DFT results

compound	space group	case	theory	remark	calculated band gap [eV]	measured
AlSb	F-43m	-	GW (G₀W₀@PBE)	-	1.68	band gap = 1.65 eV (indirect)
Y4As2O3	P-6m2	-	TPSS	-	0.00	-
FeSi-type osmium monosilicide	-	-	PBEsol0	-	1.86	band gap = 0.34 eV (cubic)
rhombohedral double perovskite Ba2BiTaO6	-	+1% (0001) biaxial strain	PBE0@PBE	-	4.43	Ba2BiTaO6 (R-3): band gap = 3.2 eV (film, 40 nm, optical absorption)
tantalum pentoxide	No. 65	-	MS2	-	2.34	Ta2O5 (Amm2): band gap = 4.0 eV (powder, diffuse reflectance)
TaSTe	P-6m2	-	LAK	-	0.00	-
2H-barium manganite	No. 194	-	DFT-HSE06	-	2.88	-
Sc2GaAlN4	No. 160	-	mBJ	-	1.69	-
α-diniobium carbide	No. 62	-	DFT-PBE	-	0.00	NbC0.5 (alloy, orthorhombic): band gap = 0 eV (a metal, no gap)
Sr2TiN2F2	No. 139	at p = 10 GPa	DFT-PBEsol	-	0.30	-
Al6ScInN8	No. 166	-1% (0001) biaxial strain	DFT-PBE	-	1.31	-
SnSi5Ge5C	No. 6	+2% [100] uniaxial strain, lateral dimensions fixed	DFT-r2SCAN	-	0.00	-
1T-HfSe2	P-3m1	-3% biaxial strain in the (0001) plane, other dimensions held	PBE0	doubtful: the step to a band edge, which was taken from another method's bands, may not hold here	1.06	HfSe2 (P-3m1): band gap = 1.13 eV (n-type)
lanthanum zirconate pyrochlore	-	ε_[001] = -1.6%, uniaxial	HSE06@PBE	-	5.61	-
In2GaP3	No. 44	-	PBE0	-	2.56	-
vanadium diselenide	-	2D sheet, in the SnSe2 lattice	DFT-PBEsol	-	0.00	-